| Compound | Space group | Method | Bulk modulus [GPa] | experimental value |
|---|---|---|---|---|
| PbLa3I3 | I4_132, #214 | r2SCAN+rVV10 | 31 | - |
| Ag16Cu8ReP7Se32 | P1, #1 | r²SCAN | 42 | - |
| SrIrO3 | Cmcm, #63 | r²SCAN | 173 | SrIrO3 (Pnma): bulk modulus = 187.1 GPa |
| Ag3VO4 | C2/c, #15 | r²SCAN | 71 | - |